{"formula": "Fe4Be21B3", "sg": "R-3m", "xc": "DFT-r2SCAN", "remark": "the magnetic order is undecided", "largest atomic moment [μB]": 2.19, "magnetisation [T]": 0.10, "size of the spin polarisation at Fermi level [%]": 20}
{"formula": "V2KO5", "sg": "P4/n, tetragonal", "xc": "r²SCAN+U", "largest atomic moment [μB]": 0.65, "magnetisation [T]": 0.00, "lead of parallel spins over the best other order [meV per magnetic atom]": -2.8}
{"formula": "Ba4CuN3", "sg": "C2/m", "xc": "DFT-r2SCAN", "largest atomic moment [μB]": 0.24, "magnetisation [T]": 0.00, "size of the spin polarisation at Fermi level [%]": 0.00, "lead of parallel spins over the best other order [meV per magnetic atom]": -28}
{"formula": "BeCo2", "sg": "I4/mmm, tetragonal", "xc": "DFT-r2SCAN", "largest atomic moment [μB]": 1.54, "magnetisation [T]": 1.14, "size of the spin polarisation at Fermi level [%]": 35, "lead of parallel spins over the best other order [meV per magnetic atom]": 27}
{"formula": "CoGaNbS4", "sg": "P2/m", "xc": "r²SCAN+rVV10", "largest atomic moment [μB]": 2.01, "magnetisation [T]": 0.01, "size of the spin polarisation at Fermi level [%]": 0.00, "lead of parallel spins over the best other order [meV per magnetic atom]": -70}
{"formula": "MoCuO4", "sg": "P21, monoclinic", "xc": "r²SCAN+U", "largest atomic moment [μB]": 0.70, "magnetisation [T]": 0.00, "lead of parallel spins over the best other order [meV per magnetic atom]": -1}
{"formula": "V2FeLiO7", "sg": "Cc, monoclinic", "xc": "r²SCAN+U", "largest atomic moment [μB]": 3.89, "magnetisation [T]": 0.00, "lead of parallel spins over the best other order [meV per magnetic atom]": -6}
{"formula": "orthoferrite FeYO3", "xc": "DFT-r2SCAN", "largest atomic moment [μB]": 3.80, "magnetisation [T]": 0.00, "lead of parallel spins over the best other order [meV per magnetic atom]": -279, "expt.": "saturation magnetisation = 0.0106 T (orthoferrite (perovskite), 298 K, weak net moment of canted antiferromagnet)"}
{"formula": "CaTiP2O6", "sg": "P-1", "xc": "r²SCAN+U", "largest atomic moment [μB]": 0.73, "magnetisation [T]": 0.00, "lead of parallel spins over the best other order [meV per magnetic atom]": -5}
{"formula": "TcSnSr2O6", "sg": "P21/c, monoclinic", "xc": "DFT-HSE06", "largest atomic moment [μB]": 1.66, "magnetisation [T]": 0.00, "lead of parallel spins over the best other order [meV per magnetic atom]": -180}
{"formula": "Li3La2V4O12", "sg": "Cmmm", "xc": "DFT-r2SCAN", "largest atomic moment [μB]": 0.91, "magnetisation [T]": 0.00, "size of the spin polarisation at Fermi level [%]": 0.00, "lead of parallel spins over the best other order [meV per magnetic atom]": -32}
{"formula": "hematite (Fe2O3)", "xc": "HSE06+D3", "largest atomic moment [μB]": 3.92, "magnetisation [T]": 0.00, "lead of parallel spins over the best other order [meV per magnetic atom]": -256, "expt.": "ordered moment = 4.9 μB (α, for Fe, 4.2 K), saturation magnetisation = 0.00314 T (hematite, weak moment from spin canting)"}
{"formula": "CrNbO5", "sg": "Pnma", "xc": "r²SCAN+U+rVV10", "largest atomic moment [μB]": 0.76, "magnetisation [T]": 0.10, "size of the spin polarisation at Fermi level [%]": 100, "lead of parallel spins over the best other order [meV per magnetic atom]": 11}
{"formula": "FeCuO2", "sg": "Pmc21, orthorhombic", "xc": "DFT-HSE06", "largest atomic moment [μB]": 3.72, "magnetisation [T]": 0.00, "lead of parallel spins over the best other order [meV per magnetic atom]": -223, "expt.": "FeCuO2 (delafossite, rhombohedral, R-3m): saturation moment per atom = 1.25 μB (powder, in a saturating field, 8 K, pulsed-field magnetization); FeCuO2 (R-3m): ordered moment = 4.4 μB (for Fe, by neutron diffraction)"}
{"formula": "CoGaSn2Sb3", "sg": "P-1", "xc": "r²SCAN+rVV10", "largest atomic moment [μB]": 0.35, "magnetisation [T]": 0.00, "size of the spin polarisation at Fermi level [%]": 32}
{"formula": "Co3YSi", "sg": "Imma, orthorhombic", "xc": "DFT-r2SCAN", "remark": "the magnetic order is undecided", "largest atomic moment [μB]": 2.08, "magnetisation [T]": 0.79, "size of the spin polarisation at Fermi level [%]": 44, "lead of parallel spins over the best other order [meV per magnetic atom]": 3}
{"formula": "Sn3Rh4Fe2Ti2Li", "sg": "I4/mmm, tetragonal", "xc": "DFT-r2SCAN", "remark": "the magnetic order is undecided", "largest atomic moment [μB]": 2.11, "magnetisation [T]": 0.00, "size of the spin polarisation at Fermi level [%]": 0.00, "lead of parallel spins over the best other order [meV per magnetic atom]": -1}
{"formula": "V2SrO4Se2", "sg": "P1, triclinic", "xc": "DFT-r2SCAN", "remark": "the magnetic order is undecided", "largest atomic moment [μB]": 1.19, "magnetisation [T]": 0.24, "lead of parallel spins over the best other order [meV per magnetic atom]": 0.0}
{"formula": "Fe3YSi2", "sg": "P63/mmc, hexagonal", "xc": "DFT-r2SCAN", "largest atomic moment [μB]": 2.77, "magnetisation [T]": 0.76, "size of the spin polarisation at Fermi level [%]": 4, "lead of parallel spins over the best other order [meV per magnetic atom]": 10}
{"formula": "CrFeMnLaN4", "sg": "P32, trigonal", "xc": "DFT-r2SCAN", "largest atomic moment [μB]": 3.53, "magnetisation [T]": 0.23, "size of the spin polarisation at Fermi level [%]": 100, "lead of parallel spins over the best other order [meV per magnetic atom]": -181}
{"formula": "MnLa2SrO6", "sg": "P21/c, monoclinic", "xc": "r²SCAN+U", "remark": "the magnetic order is undecided", "largest atomic moment [μB]": 2.59, "magnetisation [T]": 0.26}
{"formula": "FeMnSi2", "sg": "P21, monoclinic", "xc": "DFT-r2SCAN", "largest atomic moment [μB]": 1.99, "magnetisation [T]": 0.81, "size of the spin polarisation at Fermi level [%]": 68}
{"formula": "Fe7Nb4Zr2", "sg": "R-3m, rhombohedral", "xc": "DFT-r2SCAN", "largest atomic moment [μB]": 2.61, "magnetisation [T]": 0.82, "size of the spin polarisation at Fermi level [%]": 4, "lead of parallel spins over the best other order [meV per magnetic atom]": 8}
{"formula": "RuFeMnO6", "sg": "P312, trigonal", "xc": "r²SCAN+U", "largest atomic moment [μB]": 3.97, "magnetisation [T]": 0.13, "lead of parallel spins over the best other order [meV per magnetic atom]": -137}